DFT results

Within HSE06, BaZn$_2$Si$_2$O$_7$ [Cmcm] is found to have a calculated energy band gap of 5.26 eV. C$_{22}$H$_4$F$_8$O$_2$ [P$\bar{1}$] (at 6 GPa) was studied in rVV10, where its lowest zone-centre optic mode frequency (negative when imaginary) equals 61.61 cm⁻¹. RhPd3 [Pmmn] (on the lattice of RhNi3) was studied in HSEsol, where its electronic density of states near the Fermi level (within about 0.2 eV) equals 0.915 states/eV per atom. Within optPBE-vdW, UIrAl [P$\bar{6}$2m] (remark: doubtful: it includes the strain energy of another functional's geometry) is found to have an E$_{form}$ of -0.70 eV/atom. Ru2CoPtNi2 [P4mm] was studied in PET-OMat-S (machine-learned potential), where its G$_H$ equals 111.6 GPa, its E$_{VRH}$ equals 286.3 GPa, its elastic constant C$_{11}$ equals 388.1 GPa, its elastic constant C$_{12}$ equals 105.5 GPa, its elastic constant C$_{13}$ equals 171.4 GPa and its elastic constant C$_{33}$ equals 301.9 GPa. Within HSE06, Hf$_3$ZrO$_2$Te$_2$ [P3m1] is found to have a cell volume per atom of 17.5 Å3/atom. Ag4SrCS [P-6m2] (on the lattice of Na4SrCS) was studied in HSEsol, where its calculated energy band gap equals 0.00 eV. SiBr$_4$ [I$\bar{4}$3m] was studied in rev-vdW-DF2, where its strong-absorption edge at α = 10 × 10⁴ cm⁻¹ equals 4.476 eV, its reflectance (589 nm) equals 9.652 %, its refractive index at a wavelength of 589 nm equals 1.901, its imaginary part of the refractive index at 589 nm equals 0.000, its refractive index at a wavelength of 193 nm equals 2.635 and its imaginary part of the refractive index at 193 nm equals 0.599. Li$_2$NiIn [F$\bar{4}$3m] was studied in PET-OMat-S (machine-learned potential), where its G$_H$ equals 25.49 GPa, its E$_{VRH}$ equals 66.53 GPa, its elastic constant C$_{11}$ equals 73.13 GPa, its elastic constant C$_{12}$ equals 48.67 GPa, its elastic constant C$_{44}$ equals 41.50 GPa and its Hill-averaged Poisson ratio equals 0.305. Within PET-OMat-S (machine-learned potential), GdPdAl [Pnma] is found to have an E$_{form}$ of -0.86 eV/atom. Zr$_3$MoC$_4$ [I4/mmm] was studied in MS1, where its E$_{form}$ equals -0.60 eV/atom. Within MS0, BaRhBiO$_6$ [P$\bar{3}$1c] is found to have a magnetic moment per atom of 0.22 μB/atom. Within PBEsol, Mn$_8$P$_2$Sb$_5$As [Cm] is found to have a cell volume per atom of 15.5 Å3/atom. Li5HCl4 [I4/mmm] (+1% uniaxial strain along [110]) was studied in HSE06, where its cell volume per atom equals 15.6 Å3/atom. BaSr$_2$Ti$_3$O$_9$ [P$\bar{3}$m1] (+2.4% uniaxial strain along [11-20], other dimensions held) was studied in PBEsol (remark: doubtful: the result may have an error that comes from the set-up or the analysis), where its electron effective mass equals 0.56 mₑ. Within PBEsol+SOC, UV2 [Fd-3m] is found to have an electronic density of states near the Fermi level (within about 0.2 eV) of 1.880 states/eV per atom. Within PBEsol, MgLaPtIn$_3$ [Pmma] (-4.5% biaxial strain in the (001) plane, other dimensions held) is found to have a calculated energy band gap of 0.00 eV. MoWO$_6$ [P4mm] (-3% biaxial strain in the (001) plane) was studied in r2SCAN, where its cell parameter a equals 5.138 Å, its crystallographic density D$_x$ equals 5.617 g/cc, its average nearest-neighbor distance equals 1.788 Å and its d$_{max}$ from Mo to its first coordination shell equals 1.860 Å. SrCa$_4$MgO$_6$ [C2/m] was studied in HSE06, where its calculated energy band gap equals 5.43 eV. Within BLYP+D3(BJ), Ga$_4$Al$_3$Sb$_3$As$_4$ [Imm2] is found to have an orientationally averaged effective hole mass (harmonic average) of 0.096 mₑ. Within LDA, Sr2Mo2CP2 [C2/m] is found to have an electronic density of states near the Fermi level (within about 0.2 eV) of 0.681 states/eV per atom. Within HSE06+D3, C$_9$H$_7$P$_3$ [P$\bar{1}$] (+1% biaxial strain in the (001) plane) is found to have a cell volume per atom of 14.3 Å3/atom. Within HSE06, MnTeS$_2$ [R$\bar{3}$m] (-1% biaxial strain in the (0001) plane) is found to have an electronic density of states near the Fermi level (within about 0.2 eV) of 0.432 states/eV per atom, a near-E$_F$ spin polarization of 37.00 % and a largest single-site spin moment (m$_{max}$) of 3.751 Bohr magnetons. Within PET-OMat-S (machine-learned potential), CdSn$_2$HgSe$_4$ [P2/m] is found to have a G$_H$ of 14.14 GPa, an E$_{VRH}$ of 38.84 GPa, a Hill-averaged Poisson ratio of 0.373, a v$_L$ (polycrystal) of 3.173 km/s, a speed of sound (shear waves, polycrystal) of 1.429 km/s and a Debye temperature Θ$_D$ from the average sound velocity of 162.0 K. layered hexagonal MgMoN$_2$ (+0.5% uniaxial strain along [11-20]) was studied in PBEsol0, where its calculated smallest direct gap equals 3.130 eV. BiNiO$_3$ [R3c] (+2% uniaxial strain along [0001]) was studied in r2SCAN, where its mean ε$_{trans}$ equals -0.446 %. Within PBEsol, GaMnRh$_2$ [P4/mmm] is found to have a crystallographic density D$_x$ of 10.29 g/cc, an average nearest-neighbor distance of 2.588 Å, a cell parameter a of 4.203 Å, a lattice parameter c of 3.020 Å and a mean bond length between the Ga site and its 8 nearest neighbours of 2.588 Å. MoMnAs [P42/mmc] was studied in AM05, where its calculated energy band gap equals 0.00 eV. ZnGeP$_2$ [Pmm2] was studied in HSE06, where its calculated energy band gap equals 0.98 eV. In experiments on ZnGeP2 (I-42d), the band gap is 2.0 eV (single crystal, absorption edge and electroreflectance). Within HSEsol, InBi [Fm$\bar{3}$m] is found to have an electronic density of states near the Fermi level (within about 0.2 eV) of 0.547 states/eV per atom and an average Fermi velocity of 12.43 10⁵ m/s. Within PBEsol, TiNi6Ga [P4/mmm] (+3.6% shear strain between [100] and [001]) is found to have an electronic density of states near the Fermi level (within about 0.2 eV) of 0.784 states/eV per atom, an E$_{strain}$ of 6.239 meV/atom and a tangential stress of 5.008 GPa. Within PBEsol, LiIBr2 [No. 166] (remark: doubtful) is found to have an ε$_∞$ (isotropic average) of 5.133 and a mean long-wavelength refractive index of 2.265.